DFT (r2SCAN) gives Ni12ZrHf11 (Imm2, no. 44) a shear modulus of 35 GPa and an E of 98 GPa.
DFT (r2SCAN) gives Li3La(CN2)3 (R3c) a net magnetization of 0.00 μB/atom.
hybrid DFT (HSE06) gives BaHf4N6 (Cmmm) a theoretical smallest direct gap of 2.24 eV and a theoretical energy gap including spin-orbit interaction of 2.19 eV.
HSE06+D3 predicts that CdCl2·H2O (C2/m, no. 12) has a theoretical smallest direct gap of 1.67 eV, a theoretical energy gap including spin-orbit interaction of 1.52 eV, a crystal density of 3.28 g/cm³ and an energy above the lowest-energy combination of other phases of 58 meV atom⁻¹.
DFT (r2SCAN) gives the (101) surface of V3WO10 (Pm) a surface formation energy of 0.33 J m⁻².
HSEsol gives ZnCa2N2 (I4/mmm, no. 139) a heat of formation of -0.76 eV per atom. As measured, ZnCa2N2 (I4/mmm) has a formation enthalpy of -378.9 kJ/mol (powder, high-temperature oxide melt drop solution calorimetry).
DFT (r2SCAN) gives Co3MnNbSi(21-31) surface (R3m, no. 160) a surface formation energy of 2.58 J m⁻².
r²SCAN+rVV10 gives TaSnS2(0001) surface (R-3m, no. 166) a workfunction of 6.03 eV.
r²SCAN+rVV10 predicts that Ba4SiN4 (P-43n, no. 218) has a net magnetization of 0.00 μB/atom.
r²SCAN+rVV10 predicts that SrPd5Sn3 (Cmcm) has a heat of formation of -0.61 eV per atom.
the study of a defect (r²SCAN+rVV10, against HSE06's band edges) predicts that hydrogen at an interstitial site in AlNbCs4Sb4 (I222, no. 23) has a defect formation energy E_f (E_F at midgap, most favorable chemical potentials) of 1.17 eV.
G0W0 with spin-orbit coupling gives LiCsO (P4/nmm, no. 129) a theoretical VBM–CBM gap of 3.84 eV.
RPBE gives Ni18Fe3Li2B6(01-12) surface (R-3m, no. 166) a RPBE adsorption energy of H of -0.58 eV, an E_ads of OH (RPBE) of -0.76 eV and a relative adsorption energy E_ad(H) − E_ad(OH) at the RPBE level of 0.17 eV.
DFT (r2SCAN) gives Ta2TiCa2RbCsO10 (P2_1, no. 4) a V/N of 14.2 Å3/atom.
HSE06+D3 predicts that bismuth(III) sulfide (R-3m, no. 166) has a heat of formation of -0.39 eV per atom. When Bi2S3 (Pnma) is measured, the formation enthalpy is -143.2 kJ/mol.
G0W0 with spin-orbit coupling predicts that HgBaKSeSF (Pmmn, no. 59) has a theoretical VBM–CBM gap of 2.18 eV.
DFT (r2SCAN) predicts that CrWTa5C5(1 1 0) surface (I4mm, no. 107) (spin-unpolarized) has a workfunction of 4.02 eV.
DFT (r2SCAN) gives WNaCsOF6 (Cmc2_1, no. 36) a bulk modulus K of 33 GPa.
DFT (r2SCAN) gives ReNb11B12 (Pm, no. 6) a V/N of 11.3 Å3/atom.
DFT (r2SCAN) gives Sc2BiSbO6 (R3, no. 146) a net magnetization of 0.00 μB/atom.
HSE06+D3 gives AlHg2CuSe4 (I-4, no. 82) a theoretical VBM–CBM gap of 0.99 eV.
hybrid DFT (HSE06) predicts that Sr3Ti2Ta2O12 (Pn-3m) has a heat of formation of -3.17 eV per atom.
DFT (r2SCAN) predicts that AlNiCo3Si3(10-11) surface (R3, no. 146) (remark: on the CoAl side of (10−11), next to Al and Co) has a r2SCAN dissociative adsorption energy of CH4 (adjacent fragments) of -0.19 eV.
DFT (PBEsol) predicts that Li3Ni2 (R-3m) (remark: the magnetic order is undecided) has a max. atomic moment of 0.21 Bohr magnetons, a μ_0M_s of 0.07 T, a modulus of the electron spin polarization P(E_F) of 14 % and an energy change from FM to the most stable non-FM ordering of 0.0 meV per magnetic atom.
r²SCAN+rVV10 predicts that thallium indium disulfide (C2/c, no. 15) has a heat of formation of -0.68 eV per atom.
r²SCAN+rVV10 predicts that antimony(III) telluride(0001) surface (P-3c1, no. 165) has a surface formation energy of 0.13 J m⁻².
DFT (r2SCAN) gives Al39AsP40 (Cm) a bulk modulus K of 88 GPa.
DFT (r2SCAN) gives OsRu2Zr3B3(1 0 0) surface (Pmma, no. 51) a workfunction of 3.52 eV.
DFT (r2SCAN) gives strontium tungstate (P2_1/c, no. 14) a net magnetization of 0.00 μB/atom.
DFT (r2SCAN) gives WNb12O33 (C2, no. 5) a crystal density of 4.75 g/cm³, an energy above the lowest-energy combination of other phases of -4 meV atom⁻¹ and a cohesive energy (E_coh) of 6.73 eV per atom.
revTPSS gives Hf5YS8 (Cm, no. 8) a net magnetization of 0.00 μB/atom.
DFT (r2SCAN) predicts that Th2MoO12As2 (C2/c, no. 15) has a bulk modulus K of 56 GPa.